Task: estimate the r2SCAN meta-GGA result for LaRu2AlGe in I4mm, no. 107.
Answer: density 7.75 g/cm³, energy of cohesion 5.44 eV per atom and Fermi-level density of states 0.281 per eV per atom

Task: estimate the r2SCAN meta-GGA result for LiPbGaF6 in P-31c, no. 163.
Answer: formation energy per atom -2.88 eV per atom

Task: estimate the r2SCAN meta-GGA result for beta-TiPt.
Answer: formation energy per atom -0.83 eV per atom

Q: What does r2SCAN meta-GGA give for rosiaite-type PbSb2O6?
A: The density is 6.85 g/cm³, the E_compound − E_competing phases is -82 meV per atom and the energy of cohesion is 4.32 eV per atom.

Task: estimate the DFT (PBE) result for NaBiO2 in C2/c.
Answer: hole density-of-states effective mass 0.953 mₑ and vertical energy spacing from the valence band edge to the next band below 0.64 eV

Q: What does PBEsol, from the optical spectrum give for Sc4Zr4Pt7Cu in P4/mmm, no. 123 (wavelength: 633, thickness: 10)?
A: The ωp,intra is 4.56 eV.

Task: estimate the r2SCAN+rVV10 result for kesterite Na2ZnSnS4 (remark: without LO-TO splitting).
Answer: highest Γ-point phonon frequency 363 cm⁻¹

Q: What does r2SCAN+U give for CuCrO2 in R-3m?
A: The net magnetic moment μ is 0.00 μB per atom.

Q: What does HSE06 hybrid DFT give for chalcopyrite CuFeS2?
A: The calculated Eg is 1.61 eV.
When CuFeS2 (I-42d) is measured, the band gap is 0.53 eV.

Q: What does r2SCAN+rVV10 give for Ge2P2S6 in P-1, no. 2?
A: The net magnetic moment μ is 0.00 μB per atom.

Task: estimate the r2SCAN, of the electrons alone, at long wavelengths result for GeSi2O6 in C2, no. 5.
Answer: refractive index (RI) 1.593 and birefringence magnitude 0.012

Task: estimate the r2SCAN+rVV10 result for Li2PtSe2 in Immm.
Answer: mean atomic volume 20.8 Å3/atom